* Al₂PAs in No. 115, neutral vacant P site, 64-atom cell: DFT-PBEsol mean outward NN displacement Δr around the defect -0.224 angstrom, greatest distance moved by any host atom 0.246 angstrom
* Hf3TiC4 in Cmmm, Zr substituting for Ti, 1 in 4: DFT-r2SCAN (remark: doubtful: it includes the strain energy of another functional's geometry) substitution energy E_sub -0.20 eV
* GeS, sheet: DFT-PBE lattice constant a 3.685 angstrom, lattice constant b 4.370 angstrom, average nearest-neighbor distance 2.416 angstrom, thickness d from the bottommost to the topmost atom 2.542 angstrom, average nearest-neighbor distance around S (CN = 3) 2.460 angstrom
* In3Al3SbP2As3 in P31m: r²SCAN+D3(BJ) harmonic mean of the directional hole effective masses 0.228 mₑ, VRH shear modulus G 35.13 GPa, aggregate Young's modulus Y (VRH) 90.05 GPa, Γ-point frequency of the computational cell's topmost phonon branch 401.2 cm⁻¹, formation energy referenced to the P3m1 phases of InAlPAs and InAlSbAs -8.801 meV atom⁻¹, Poisson's ratio (Hill) 0.282
* Li₆SbAs in No. 38: rev-vdW-DF2 harmonic mean of the directional hole effective masses 0.455 mₑ
* BiNbO4 in I41/amd: LAK heat of formation -2.21 eV per atom
* CsC₈ (cesium carbide) in No. 191, (101̄0) surface plane, 4.3 Å film: DFT (LDA) (remark: doubtful: it includes the strain energy of another functional's geometry) surface formation energy 2.30 J/m2
* anatase HfO₂: AM05 average volume per atom 13.9 Å³/atom; vs experimental value: HfO2 (P21/c): volume 11.53 Å³/atom (diffraction)
* PtTl₂ intermetallic in No. 140, neutral Tl antisite on the Pt site, 24-atom cell, Tl-rich: DFT-r2SCAN formation energy 1.10 eV
* W4S7Se in P3m1, Cl substituting for S (site 2 of 7), 14.3% Cl: PBE+D3(BJ) lattice constant a 3.160 angstrom, c 24.82 angstrom, average of the 3 shortest interatomic distances from the doping site 2.578 angstrom, relative variation of the volume per atom 0.995 %
* 4H-Cu, substitutional Zn atom (site 1 of 2), 25% Zn: r²SCAN+D3(BJ) near-Fermi-level density of states (DOS, window half-width ≈ 0.4 eV) 0.262 states/eV per atom
* CoNiSi₄ (cobalt nickel silicide) in No. 123: AM05 near-Fermi-level density of states (DOS, window half-width ≈ 0.4 eV) 0.184 states/eV per atom
* Ga₅AlP₆ (gallium aluminum phosphide) in No. 156, substitutional Cd impurity at the Al site, 1 in 4: HSEsol (remark: doubtful) total spin magnetic moment of the cell 0.000 μB, maximum site-projected spin moment 0.000 μB
* SnGe₉ (tin germanide) in No. 160, neutral vacant Ge site (site 7 of 9), 30-atom cell, Sn-rich: SevenNet-0 (machine-learned potential) formation energy 1.14 eV
* GaP (gallium phosphide), (110) surface plane, 5.8 Å film: DFT-PBE E_vac − E_CBM 4.90 eV; vs experimental value: electron affinity 3.74 eV ((110) face, photoemission ionisation energy less the band gap)
* Na₄SnS₄ (sodium tin sulfide) in No. 114, (001) surface plane, 14.0 Å film: WC computed Eg (direct) 2.020 eV